When N substituting for O (next to 2 Hf and 1 Sn) in HfSnO4 in I41md (12.5% N) is calculated with r2SCAN+rVV10, the cell spin magnetic moment is 1 μ_B and the largest atomic spin magnetic moment is 0.580 μ_B. We ran DFT-PBEsol on Sb substituting for Cd in a sheet of CdCl2 (14.3% Sb) and found that its cell spin magnetic moment is 1 μ_B and its largest atomic spin magnetic moment is 0.345 μ_B. We ran DFT-PBEsol on Cu4Ru4TbYZr2 in P3m1, No. 156 and found that its V/N is 16 A^3/atom. We ran DFT-r2SCAN on a neutral vacancy on the N sublattice (next to 2 In and 4 Sc) in scandium indium aluminum nitride (Sc2In2AlN5) in C2/m, No. 12 (30-atom supercell) and found that its mean radial displacement of the defect's first coordination shell (positive outward) is -0.006 Å and its largest displacement of a host atom is 0.147 Å. We ran DFT-PBEsol on Sb replacing Si (site 2 of 2) in cobalt nickel silicide (CoNiSi2) in Pmn21, No. 31 ((100) biaxial strain ε_∥ = -1.5% (ordered-cell indexing), 6.25% Sb) and found that its a-axis lattice constant is 3.299 Å, its b-axis length is 5.088 Å, its unit-cell parameter c is 5.634 Å, its mean dopant-site bond length (CN = 8) is 2.524 Å and its relative change in mean atomic volume is 2.329 %. When Br substituting for Se in a sheet of VSe2 (4.17% Br) is calculated with WC, the electronic density of states near the Fermi level (within about 0.4 eV) is 0.625 states/eV per atom, the spin polarization P close to the Fermi level is 5.93 % and the cell spin magnetic moment is 6.118 μ_B. We ran optB88-vdW on sodium lithium bismuth sulfide (Na2LiBi3S6) in C2/m, No. 12 and found that its E_form is -1.0 eV per atom. We ran DFT-r2SCAN on neutral Te on the Cr site in a sheet of CrGeTe3 (30-atom supercell) and found that its geometric thickness (center to center of the outermost atoms) is 3.749 Å, its mean radial displacement of the defect's first coordination shell (positive outward) is 0.242 Å and its largest displacement of a host atom is 0.244 Å. When Al5As2GaP4 in Cm, No. 8 is calculated with DFT-r2SCAN (remark: doubtful: it includes the strain energy of another functional's geometry), the E_form is -0.3 eV per atom. We ran DFT-PBEsol on In replacing Hg (site 2 of 2) in mercury zinc telluride (HgZnTe2) in R3m, No. 160 (dopant: In, 12.5%) and found that its theoretical energy gap between occupied and unoccupied states is 0.000 eV. We ran DFT-HSE06 on neutral Se on the S site in 2H-MoSSe in P63mc, No. 186 (24-atom supercell) and found that its theoretical max. energy gap near E_F is 1.300 eV and its theoretical energy gap between occupied and unoccupied states is 1.300 eV. In the lab, MoSSe (Janus 1H monolayer, P3m1) shows an optical gap of 1.75 eV (monolayer, 77 K, photoluminescence). We ran DFT-PBE on the Rb-Li-La compound RbLi4La in P6/mmm, No. 191 and found that its electronic density of states near the Fermi level (within about 0.2 eV) is 0.869 states/eV per atom. We ran PET-OMAD-S+D3(BJ) (machine-learned potential) on a neutral C interstitial in SnSi5C6 in Cm (24-atom cell, from the pure elements) and found that its E_form is 5.4 eV. We ran DFT-PBE on the (10-10) surface of Cu2InAlO4 in P-3m1 (5.4 Å film) and found that its specific surface energy is 0.5 J m-2. When the Co-Ag-Cu compound CoAgCu2 in P3m1, No. 156 is calculated with DFT (LDA), the theoretical band gap is 0.0 eV. We ran DFT-PBEsol on B2CS in R3m, No. 160 and found that its V/N is 9 A^3/atom.